With AM05, we obtain for silver indium telluride (space group R3m, No. 160) (-2.4% (11$\bar{2}$0) biaxial strain) a volume per atom of 27 Å^3/atom. In experiments on unstrained AgInTe2 (I-42d), the volume is 33.02 Å³/atom (diffraction).

With PET-MAD-S 1.6+D3(BJ) (machine-learned potential), we obtain for ordered Ge$_{0.5}$Si$_{0.5}$N (space group R3m, No. 160) a volume per atom of 13 Å^3/atom.

Calculations on ThMoB$_{4}$ (space group Cmmm, No. 65) with r2SCAN yield a volume per atom of 11 Å^3/atom. Measurements on ThMoB4 (Cmmm) find a volume of 11.35 Å³/atom (diffraction).

Calculations on CSi$_{5}$ (space group Imm2, No. 44) with MACE-MPA-0 (machine-learned potential) (remark: doubtful: it relaxed to a cell whose proportions differ from the given one's by over 8%) yield a volume per atom of 16 Å^3/atom.

With PBEsol, we obtain for L12 MnPt$_{3}$ (space group Pm$\bar{3}$m, No. 221) (antiferromagnetic order between adjacent (111) planes) a volume per atom of 15 Å^3/atom. In the lab, MnPt3 (Pm-3m) shows a volume of 14.80 Å³/atom (diffraction).

With r2SCAN, we obtain for ordered Ta$_{0.25}$Nb$_{0.75}$P (space group Cc, No. 9) (ordered Cc structure with 50% unlike-atom pairs) a volume per atom of 16 Å^3/atom.

Calculations on rock-salt BaS (space group Fm-3m) with LDA yield a volume per atom of 31 Å^3/atom. In the lab, BaS (Fm-3m) shows a volume of 32.58 Å³/atom (diffraction).

With MACE-MPA-0 (machine-learned potential), we obtain for α-Ga2O3 (space group R-3c) (+2.4% uniaxial strain along [0001]) a volume per atom of 10 Å^3/atom. In the lab, unstrained Ga2O3 (C2/m) shows a volume of 10.44 Å³/atom (273 K, diffraction).

Calculations on Si4Ge2CSn (space group P3m1) (P3m1 order with 23% unlike pairs) with PBE yield a volume per atom of 20 Å^3/atom.

Calculations on Ba$_{2}$ScTaO$_{6}$ (space group Pmm2, No. 25) (ε_[100] = +3%, uniaxial) with PBE yield a volume per atom of 15 Å^3/atom.

Calculations on GaAl$_{2}$As$_{3}$ (space group Cm, No. 8) with PBEsol yield a volume per atom of 23 Å^3/atom.

Calculations on In$_{3}$PSb$_{2}$ (space group P3m1, No. 156) with PBEsol yield a volume per atom of 31 Å^3/atom.

Calculations on ordered W$_{0.6}$Mo$_{0.4}$N (space group Cm, No. 8) (+1% (100) biaxial strain) with PET-OMat-S (machine-learned potential) yield a volume per atom of 10 Å^3/atom.

Calculations on CaPbW$_{2}$O$_{8}$ (space group I$\bar{4}$, No. 82) (under 15 GPa pressure) with PBEsol yield a volume per atom of 12 Å^3/atom.

With PBEsol, we obtain for CsRb5Au2Ge8 (space group Pmm2) a volume per atom of 33 Å^3/atom.

With PET-OMat-S+D3(BJ) (machine-learned potential), we obtain for CdZnS2 (space group P-4m2) a volume per atom of 22 Å^3/atom.